PBE0 run on cubic PdIn (Pm-3m) finished: atomic volume = 17.5 Å^3/atom
revPBE+D3 run on cubic HoIr (Pm-3m) finished: atomic volume = 19.0 Å^3/atom; vs observed: volume = 19.36 Å³/atom (diffraction)
PET-OMat (a learned potential that was trained on PBE), at its own relaxed structure and not DFT's run on rhombohedral InF3 (indium fluoride) (R-3c) finished: atomic volume = 16.2 Å^3/atom; vs observed: volume = 15.19 Å³/atom (diffraction)
HSEsol run on rocksalt lanthanum monosulfide (Fm-3m) finished: atomic volume = 24.5 Å^3/atom; vs observed: volume = 24.24 Å³/atom (diffraction)
vdW-DF3-opt2 run on manganese aluminate spinel finished: atomic volume = 9.9 Å^3/atom
BEEF-vdW run on pyrite-type zinc disulfide finished: atomic volume = 18.4 Å^3/atom
optB88-vdW run on Cr2AlC MAX phase (P63/mmc) finished: atomic volume = 11.1 Å^3/atom
r²SCAN-L run on NbF5 (C2/m) finished: atomic volume = 14.5 Å^3/atom; vs observed: volume = 14.72 Å³/atom (diffraction)